Computed values

We ran r²SCAN+rVV10 on Cd1 Ge1 O2 [P4/nmm, No. 129] and found that its volume is 14 Å3/atom.
When ordered Sn0.125Si0.875C [Pm, No. 6] is calculated with DFT (PBEsol), the orientationally averaged effective hole mass (harmonic average) is 0.651 m0.
We ran DFT (PBEsol) on Ba3AlAs3 [Cmce] (+1.5% biaxial strain in the (001) plane) and found that its orientationally averaged effective hole mass (harmonic average) is 0.956 m0, its strain energy is 3.633 meV per atom and its mean in-plane normal stress in the tension-positive convention is 1.194 GPa.
We ran DFT (PBE) on Ge1 N2 Zn1 [R3m, No. 160] and found that its lowest optical-branch frequency at the BZ center (negative for an imaginary mode) is 121.0 cm^-1.
We ran MACE-MPA-0 (machine-learned potential) on Al1 Co3 [Immm, No. 71] and found that its formation enthalpy is -0.2 eV atom⁻¹.
We ran rev-vdW-DF2 on Mo1 Pt2 Si3 [Pmc21, No. 26] and found that its volume is 15 Å3/atom. In experiments on it, the volume is 14.57 Å³/atom (293 K, diffraction).
When Ag1 Al5 Mo1 W1 [P4/mmm, No. 123] is calculated with DFT-LDA (remark: without LO-TO splitting), the maximum zone-center phonon frequency (no LO-TO splitting) is 361 cm^-1.
When Mg2CdZn5Se8 [R3m] (-3% biaxial strain in the (0001) plane) is calculated with DFT (PBEsol), the effective mass of electrons is 0.11 m0.